Computed values

When AsNiV in F4̄3m, cubic (in the VNiSb lattice) is calculated with SevenNet-l3i5 (machine-learned potential), the Voigt–Reuss–Hill shear modulus is 24.59 GPa, the modulus of elasticity (Hill average) is 67.99 GPa, the elastic modulus C11 is 140.5 GPa, the elastic modulus C12 is 74.46 GPa, the elastic modulus C44 is 20.15 GPa and the Hill-averaged Poisson ratio is 0.383. When BaNa2S2 in P-3m1 is calculated with MACE-MPA-0 (machine-learned potential), the Voigt–Reuss–Hill shear modulus is 22.52 GPa, the modulus of elasticity (Hill average) is 55.91 GPa, the elastic modulus C11 is 67.68 GPa, the elastic modulus C12 is 22.19 GPa, the elastic modulus C13 is 22.57 GPa and the elastic modulus C33 is 55.66 GPa. When Bi₃LiSe₆Tl₂ in C2/m, monoclinic is calculated with PET-OMat-S (machine-learned potential), the Voigt–Reuss–Hill shear modulus is 15.82 GPa, the modulus of elasticity (Hill average) is 41.09 GPa, the Hill-averaged Poisson ratio is 0.298, the isotropic aggregate VP is 2.752 km/s, the polycrystalline transverse sound velocity is 1.476 km/s and the θD from elastic constants is 159.9 K. We ran GFN1-xTB (tight binding) on Ga₄MgO₈Zn in F4̄3m, cubic and found that its Voigt–Reuss–Hill shear modulus is 37.61 GPa, its modulus of elasticity (Hill average) is 99.89 GPa, its elastic modulus C11 is 124.2 GPa, its elastic modulus C12 is 83.04 GPa, its elastic modulus C44 is 56.31 GPa and its Hill-averaged Poisson ratio is 0.328. We ran PET-OMat-S (machine-learned potential) on CoFe in Pm3̄m, cubic (in the TiCo lattice) and found that its Voigt–Reuss–Hill shear modulus is 55.32 GPa, its modulus of elasticity (Hill average) is 146.4 GPa, its elastic modulus C11 is 177.5 GPa, its elastic modulus C12 is 118.0 GPa, its elastic modulus C44 is 83.72 GPa and its Hill-averaged Poisson ratio is 0.323. We ran DFT (LDA) on BaK₂S₂ in P3̄m1, trigonal and found that its Voigt–Reuss–Hill shear modulus is 16.09 GPa, its modulus of elasticity (Hill average) is 41.83 GPa, its elastic modulus C11 is 58.55 GPa, its elastic modulus C12 is 25.70 GPa and its elastic modulus C13 is 26.34 GPa. When CGe₂ in Fd3̄m, cubic is calculated with GFN1-xTB (tight binding), the Voigt–Reuss–Hill shear modulus is 42.03 GPa, the modulus of elasticity (Hill average) is 105.9 GPa, the elastic modulus C11 is 144.8 GPa, the elastic modulus C12 is 37.98 GPa and the elastic modulus C44 is 35.78 GPa. When AlHf₃PbZr₃ in R3̄, rhombohedral is calculated with SevenNet-l3i5 (machine-learned potential), the Voigt–Reuss–Hill shear modulus is 23.36 GPa, the modulus of elasticity (Hill average) is 65.06 GPa, the elastic modulus C11 is 130.9 GPa, the elastic modulus C12 is 80.19 GPa, the elastic modulus C13 is 91.32 GPa and the elastic modulus C33 is 119.1 GPa. When α-cristobalite silicon(IV) oxide in P4₁2₁2, tetragonal is calculated with PET-OMat-S+D3(BJ) (machine-learned potential), the Voigt–Reuss–Hill shear modulus is 31.33 GPa, the modulus of elasticity (Hill average) is 57.83 GPa, the elastic modulus C11 is 41.81 GPa, the elastic modulus C12 is 22.39 GPa, the elastic modulus C13 is -4.42 GPa and the elastic modulus C33 is 43.40 GPa. In the lab, it shows a shear modulus of 39.1 GPa (single crystal, Brillouin scattering), a Young's modulus of 65.17 GPa (α-cristobalite, 298 K, isotropic aggregate average from single-crystal elastic constants), a C11 of 59.4 GPa (single crystal, Brillouin scattering), a C12 of 3.8 GPa (single crystal, Brillouin scattering), a C13 of -4.4 GPa (single crystal, Brillouin scattering) and a C33 of 42.4 GPa (single crystal, Brillouin scattering). When C₂SiTi in P3m1, trigonal is calculated with PET-MAD-S 1.6 (machine-learned potential), the Voigt–Reuss–Hill shear modulus is 107.1 GPa, the modulus of elasticity (Hill average) is 268.9 GPa, the elastic modulus C11 is 359.6 GPa, the elastic modulus C12 is 104.2 GPa, the elastic modulus C13 is 80.93 GPa and the elastic modulus C33 is 398.6 GPa. We ran DFT (LDA) on Pb₂SeTe in P4/mmm, tetragonal (under an applied pressure of 1.5 GPa) and found that its Voigt–Reuss–Hill shear modulus is 33.45 GPa, its modulus of elasticity (Hill average) is 84.51 GPa, its elastic modulus C11 is 103.3 GPa, its elastic modulus C12 is 66.71 GPa, its elastic modulus C13 is 8.36 GPa and its elastic modulus C33 is 161.5 GPa. We ran SevenNet-0 (machine-learned potential) on O₆PbSnZr₂ in R3m, rhombohedral and found that its Voigt–Reuss–Hill shear modulus is 40.71 GPa, its modulus of elasticity (Hill average) is 107.8 GPa, its elastic modulus C11 is 194.0 GPa, its elastic modulus C12 is 93.13 GPa, its elastic modulus C13 is 59.87 GPa and its elastic modulus C33 is 133.7 GPa. We ran SevenNet-l3i5 (machine-learned potential) on Na₂NbO₆Ta in C2, monoclinic and found that its Voigt–Reuss–Hill shear modulus is 24.70 GPa, its modulus of elasticity (Hill average) is 66.04 GPa, its Hill-averaged Poisson ratio is 0.337, its isotropic aggregate VP is 4.526 km/s, its polycrystalline transverse sound velocity is 2.244 km/s and its θD from elastic constants is 310.5 K. When beta-tritin tetranitride is calculated with DFT (PBEsol), the Voigt–Reuss–Hill shear modulus is 32.37 GPa, the modulus of elasticity (Hill average) is 88.70 GPa, the elastic modulus C11 is 143.6 GPa, the elastic modulus C12 is 106.3 GPa, the elastic modulus C13 is 70.11 GPa and the elastic modulus C33 is 257.0 GPa. In experiments on Sn3N4 (γ, spinel, Fd-3m), the shear modulus is 64 GPa (nanoindentation). When BaCaO₆Zr₂ in P4/mmm, tetragonal is calculated with DFT (r2SCAN), the Voigt–Reuss–Hill shear modulus is 86.19 GPa, the modulus of elasticity (Hill average) is 220.3 GPa, the elastic modulus C11 is 332.3 GPa, the elastic modulus C12 is 85.96 GPa and the elastic modulus C13 is 78.81 GPa. We ran PET-OMAD-S (machine-learned potential) on Cs2Sn2Cl5Br in Cmmm and found that its Voigt–Reuss–Hill shear modulus is 9.06 GPa and its modulus of elasticity (Hill average) is 24.13 GPa. When molybdenum monoarsenide in I4₁md, tetragonal is calculated with MACE-MPA-0 (machine-learned potential), the Voigt–Reuss–Hill shear modulus is 86.45 GPa, the modulus of elasticity (Hill average) is 221.8 GPa, the elastic modulus C11 is 311.0 GPa, the elastic modulus C12 is 171.3 GPa, the elastic modulus C13 is 105.1 GPa and the elastic modulus C33 is 206.9 GPa. We ran GFN1-xTB (tight binding) on PtPb3Se2Te2 in Pm (remark: doubtful: it relaxed to a cell whose proportions differ from the given one's by over 8%) and found that its Voigt–Reuss–Hill shear modulus is 28.60 GPa, its modulus of elasticity (Hill average) is 75.44 GPa, its Hill-averaged Poisson ratio is 0.319, its isotropic aggregate VP is 3.324 km/s, its polycrystalline transverse sound velocity is 1.715 km/s and its θD from elastic constants is 192.4 K. We ran MACE-MPA-0 (machine-learned potential) on Ba₂O₆SbTa in P4/mmm, tetragonal and found that its Voigt–Reuss–Hill shear modulus is 54.37 GPa, its modulus of elasticity (Hill average) is 140.2 GPa, its elastic modulus C11 is 220.2 GPa, its elastic modulus C12 is 62.06 GPa, its elastic modulus C13 is 67.96 GPa and its elastic modulus C33 is 167.4 GPa. We ran revPBE on Ga₃InN₄ in P4̄3m, cubic and found that its Voigt–Reuss–Hill shear modulus is 79.49 GPa, its modulus of elasticity (Hill average) is 201.6 GPa, its elastic modulus C11 is 206.3 GPa, its elastic modulus C12 is 114.3 GPa and its elastic modulus C44 is 114.6 GPa. When AsIn₂N in P4̄m2, tetragonal is calculated with PET-MAD-S 1.6 (machine-learned potential), the Voigt–Reuss–Hill shear modulus is 32.77 GPa, the modulus of elasticity (Hill average) is 87.28 GPa, the elastic modulus C11 is 146.3 GPa, the elastic modulus C12 is 44.82 GPa, the elastic modulus C13 is 70.85 GPa and the elastic modulus C33 is 113.0 GPa. We ran PBE+D3(BJ) on Mg3HgO4 in Cmmm and found that its Voigt–Reuss–Hill shear modulus is 75.46 GPa and its modulus of elasticity (Hill average) is 193.0 GPa. We ran MACE-MPA-0 (machine-learned potential) on aluminium nitride in F4̄3m, cubic and found that its Voigt–Reuss–Hill shear modulus is 116.0 GPa, its modulus of elasticity (Hill average) is 293.1 GPa, its elastic modulus C11 is 298.6 GPa, its elastic modulus C12 is 160.4 GPa, its elastic modulus C44 is 164.2 GPa and its Hill-averaged Poisson ratio is 0.263. Experimentally, AlN (P63mc) has a shear modulus of 131 GPa (ceramic, average over several tests, plate impact tests) and a Poisson's ratio of 0.24 (ceramic, substrate material). Experimentally, AlN (hexagonal, P63mc) has a Young's modulus of 308 GPa (ceramic). We ran MACE-MPA-0 (machine-learned potential) on O₆SnSr₂Ta in P4/mmm, tetragonal and found that its Voigt–Reuss–Hill shear modulus is 68.98 GPa, its modulus of elasticity (Hill average) is 165.9 GPa, its elastic modulus C11 is 235.4 GPa, its elastic modulus C12 is 40.14 GPa, its elastic modulus C13 is 28.48 GPa and its elastic modulus C33 is 179.9 GPa. We ran PET-OMAD-S (machine-learned potential) on Bi₂CdTi in R3m, rhombohedral and found that its Voigt–Reuss–Hill shear modulus is 7.13 GPa, its modulus of elasticity (Hill average) is 20.31 GPa, its elastic modulus C11 is 59.05 GPa, its elastic modulus C12 is 51.57 GPa, its elastic modulus C13 is 33.77 GPa and its elastic modulus C33 is 50.32 GPa. We ran PET-MAD-S 1.6 (machine-learned potential) on tantalum monophosphide in I4₁md, tetragonal and found that its Voigt–Reuss–Hill shear modulus is 98.13 GPa, its modulus of elasticity (Hill average) is 246.5 GPa, its elastic modulus C11 is 298.7 GPa, its elastic modulus C12 is 128.4 GPa, its elastic modulus C13 is 109.3 GPa and its elastic modulus C33 is 237.4 GPa. We ran PET-OMat-S (machine-learned potential) on C₂HfNb in P4/mmm, tetragonal (in the TaNbC₂ lattice) and found that its Voigt–Reuss–Hill shear modulus is 202.6 GPa, its modulus of elasticity (Hill average) is 501.4 GPa, its elastic modulus C11 is 582.7 GPa, its elastic modulus C12 is 242.4 GPa, its elastic modulus C13 is 132.9 GPa and its elastic modulus C33 is 681.2 GPa. We ran PET-MAD-S 1.6 (machine-learned potential) on GeSi in P6₃/mmc, hexagonal and found that its Voigt–Reuss–Hill shear modulus is 32.68 GPa, its modulus of elasticity (Hill average) is 86.79 GPa and its energy relative to the P3m1 phase is 477.4 meV/atom. We ran MACE-MPA-0+D3(BJ) (machine-learned potential) on HfO₆PbSr₂ in Fm3̄m, cubic and found that its Voigt–Reuss–Hill shear modulus is 77.17 GPa, its modulus of elasticity (Hill average) is 197.0 GPa, its elastic modulus C11 is 283.2 GPa, its elastic modulus C12 is 78.42 GPa, its elastic modulus C44 is 63.78 GPa and its Hill-averaged Poisson ratio is 0.276. We ran MACE-MPA-0 (machine-learned potential) on K2CrO4 in Cmcm and found that its Voigt–Reuss–Hill shear modulus is 10.01 GPa, its modulus of elasticity (Hill average) is 26.43 GPa, its Hill-averaged Poisson ratio is 0.320, its isotropic aggregate VP is 3.948 km/s, its polycrystalline transverse sound velocity is 2.030 km/s and its θD from elastic constants is 253.8 K. We ran PET-OMAD-S+D3(BJ) (machine-learned potential) on zincblende zinc monoxide and found that its Voigt–Reuss–Hill shear modulus is 36.25 GPa, its modulus of elasticity (Hill average) is 100.6 GPa, its elastic modulus C11 is 173.4 GPa, its elastic modulus C12 is 136.9 GPa and its elastic modulus C44 is 57.25 GPa. Experimentally, ZnO (P63mc) has a shear modulus of 45.6 GPa (polycrystal, 298 K) and a Young's modulus of 119 GPa (ceramic, 298 K, 0.5% porosity). We ran PET-OMAD-S+D3(BJ) (machine-learned potential) on AlBr₂Cl₂Li in Cm, monoclinic and found that its Voigt–Reuss–Hill shear modulus is 14.60 GPa and its modulus of elasticity (Hill average) is 36.21 GPa.